Calculated properties

LDA predicts that PbZnSSe (P3m1) (remark: doubtful: it includes the strain energy of another functional's geometry) has a formation energy of -0.5 eV/atom.
r2SCANh gives Pb3Zr2S7 (I4/mmm) a calculated smallest direct gap of 1.818 eV.
PBEsol gives a free-standing 2D crystal of Sb2Se2Te (+2.25% biaxial strain in its plane) a mean electron effective mass of 0.10 m_e.
MACE-MPA-0 (machine-learned potential) gives BaTiS3 (P3m1) (remark: without LO-TO splitting) a highest zone-center phonon frequency of 406 cm-1. When BaTiS3 (hexagonal room-temperature phase, P63cm) is measured, the highest zone-centre phonon is 385 cm⁻¹ (300 K, polarized Raman).
LDA predicts that NbReS3Se (P3m1) has a calculated band gap of 0.0 eV.
PBE+D3 gives Cd4SSe2Te (Pm) (+0.75% biaxial strain in the (010) plane) a calculated smallest direct gap of 0.390 eV.
GFN1-xTB (tight binding) predicts that wurtzite SiGe (P63mc) has an energy relative to the Pmma structure of 27.28 meV/atom.
HSE06 gives a free-standing 2D crystal of ZnCl2 a calculated band gap of 6.3 eV.
PBE gives ZrVCSn (Pmm2) a volume of 19 Å³/atom.
r2SCAN predicts that Hf6C5 (C2/m) has a lattice constant a of 5.683 Å, a lattice constant b of 9.821 Å, a lattice constant c of 5.684 Å, a density of 12.56 g/cm³, a mean distance to the nearest neighbour of 2.238 Å and a β of the conventional cell of 109.5 °.
PBE+D2 gives ZrCl4 (P2/c) (at 1.5 GPa) a mean electron effective mass of 2.21 m_e.
PBE+D3 gives rhombohedral Al4C3 a volume of 11 Å³/atom. When Al4C3 (R-3m) is measured, the volume is 11.42 Å³/atom (diffraction).
PBEsol gives Ga3AlN4 (P3m1) (+1.6% uniaxial strain along [0001]) a mean electron effective mass of 0.20 m_e.
PBEsol predicts that cubic perovskite RbPbBr3 (on the lattice of CsPbBr3) has a calculated band gap of 1.5 eV.
PBE+U predicts that a free-standing 2D crystal of HfTiAs2Br2 (remark: doubtful) has an electron affinity of 3.7 eV.
r2SCAN predicts that TaNbC2 (P-6) has a volume of 12 Å³/atom.